DFT results

Crystal	Symmetry	System	Method	Result	lab value
Ga2MgN4Si	I-42m	+3% equibiaxial strain in (001)	DFT-HSE06	calculated Eg^dir 4.041 eV	-
GeMg2O4Zn	Pmm2	with the lattice vectors of Mg2SnZnO4	DFT-HSE06	calculated Eg^dir 3.159 eV	-
Al3S4SbSe2	Cm	-	LAK	calculated Eg^dir 2.696 eV	-
AsK2PSr2	P-4m2	-	HSEsol+SOC	calculated Eg^dir 1.660 eV	-
GeN2	Pa-3	with the lattice vectors of SiN2	DD-r2SCANH	calculated Eg^dir 6.943 eV	-
PdS3Si	C2/m	uniaxially strained by -1.5% along [010]	r2SCAN+rVV10	calculated Eg^dir 1.613 eV	-
As2Mg2Sr	P-3m1	with the lattice vectors of SrMg2P2	DFT-HSE06	calculated Eg^dir 2.753 eV	-
AlAs4In3	R3m	uniaxially strained by +1.6% along [11-20]	DFT-HSE06	calculated Eg^dir 0.719 eV; strain-induced change in total energy 1.842 meV per atom; applied uniaxial stress (σ > 0 for tension) 1.358 GPa	-
CsFr2H3	I4/mmm	with the lattice vectors of Fr2RbH3	DFT-r2SCAN	calculated Eg^dir 2.338 eV	-
GeNbRh	F-43m	uniaxially strained by +1% along [110]	revM11	calculated Eg^dir 6.298 eV	-
GaInN2	P3m1	-	DFT-HSE06	calculated Eg^dir 1.470 eV	In0.5Ga0.5N (alloy, wurtzite, P63mc): band gap 1.75 eV (film, 295 K, optical absorption)
β-F2Kr	-	P = 0.5 GPa	DFT-HSE06	calculated Eg^dir 5.000 eV	-